DFT results

formula & space group & method & result & experiment \\
\hline
NdPtGe & Pnma & DFT-PBE & density 10.82 g/cm^3; formation energy ΔE$_{cp}$ relative to the most competing phases 17 meV atom⁻¹; DOS at E$_F$ 0.60 per eV per atom & - \\
BaTeS$_3$ & Pnma & DFT-PBE & density 4.11 g/cm^3; formation energy ΔE$_{cp}$ relative to the most competing phases -37 meV atom⁻¹; cohesive energy per atom 3.61 eV atom⁻¹ & - \\
La$_2$Au$_2$Sn & P4/mbm & DFT-r2SCAN & formation energy per atom -0.93 eV atom⁻¹ & - \\
Pt$_{13}$Sn$_3$ & Im-3m & DFT-PBE & total magnetic moment per atom 0.00 μ_B/atom & - \\
KNiTe$_3$ & P6$_3$/mmc & r2SCAN+rVV10 & total magnetic moment per atom 0.00 μ_B/atom & - \\
PdAs$_2$O$_6$ & P-31m & HSE06+D3 & formation energy per atom -1.06 eV atom⁻¹ & - \\
CsTlTiO$_3$ & P4/nmm & HSEsol & total magnetic moment per atom 0.00 μ_B/atom & - \\
Pt$_5$AlP & P4/mmm & DFT-r2SCAN & density 16.40 g/cm^3; formation energy ΔE$_{cp}$ relative to the most competing phases -31 meV atom⁻¹; cohesive energy per atom 5.72 eV atom⁻¹; DOS at E$_F$ 0.12 per eV per atom & - \\
U$_6$Si$_5$ & C2/m & DFT-r2SCAN & maximum local magnetic moment 0.68 μ_B; saturation magnetic polarisation J$_s$ 0.00 T; abs(P(E$_F$)) 0.0 %; energy of the lowest non-ferromagnetic order relative to the ferromagnetic state -8.5 meV per magnetic atom & - \\
Fe$_5$Cl$_{14}$ & P-1 & r2SCAN+rVV10 & maximum local magnetic moment 3.94 μ_B; saturation magnetic polarisation J$_s$ 0.00 T; energy of the lowest non-ferromagnetic order relative to the ferromagnetic state -20 meV per magnetic atom & - \\
KNdRh6B2 & Fm-3m & the learned potential PET-OMat, at its own relaxed structure and not DFT's & MLIP-relaxed volume 15.41 Å³ per atom; ML-potential energy of formation for structures optimised with the same potential -0.185 eV atom⁻¹; ΔE$_{MLIP}$ vs. competing phases (all phases MLIP-relaxed) 254 meV atom⁻¹ & - \\
AcPt3B & P4mm & DFT-PBE & cell volume per atom 17.8 Å³ per atom & - \\
CeNi$_5$Si$_3$ & Cmcm & DFT-PBE & maximum local magnetic moment 0.55 μ_B; saturation magnetic polarisation J$_s$ 0.07 T; abs(P(E$_F$)) 47 %; energy of the lowest non-ferromagnetic order relative to the ferromagnetic state 2 meV per magnetic atom & - \\
NpCoB$_4$ & P6/mmm & DFT-r2SCAN & total magnetic moment per atom 0.00 μ_B/atom & - \\
Cs$_2$PbO$_3$ & Cmcm & r2SCAN+rVV10 & cell volume per atom 22.1 Å³ per atom & - \\
RbCuFeF$_7$ & Pc & DFT-HSE06 & Heyd–Scuseria–Ernzerhof (HSE06) energy gap E$_g$ 2.74 eV & - \\
KAuI$_2$ & P2$_1$/c & r2SCAN+rVV10 & formation energy per atom -0.82 eV atom⁻¹ & - \\
ScPtSn & P-62c & DFT-PBE & total magnetic moment per atom 0.00 μ_B/atom & - \\
Li$_4$Fe$_3$O$_8$ & P4$_1$32 & r2SCAN+U & total magnetic moment per atom 0.00 μ_B/atom & - \\
K$_3$GaF$_6$ & Fm-3m & r2SCAN+rVV10 & total magnetic moment per atom 0.00 μ_B/atom & - \\
AgV$_3$S$_6$ & P31m & DFT-r2SCAN & formation energy per atom -0.93 eV atom⁻¹ & - \\
MnTcBr$_6$ & P312 & r2SCAN+U & density 4.90 g/cm^3 & - \\
Ba$_2$MnSbO$_6$ & Fm-3m & DFT-PBE & density 6.69 g/cm^3; formation energy ΔE$_{cp}$ relative to the most competing phases 70 meV atom⁻¹; cohesive energy per atom 5.03 eV atom⁻¹; DOS at E$_F$ 0.09 per eV per atom & - \\
TiRh & P4/mmm & DFT-r2SCAN & cell volume per atom 14.7 Å³ per atom & volume = 14.60 Å³/atom (diffraction) \\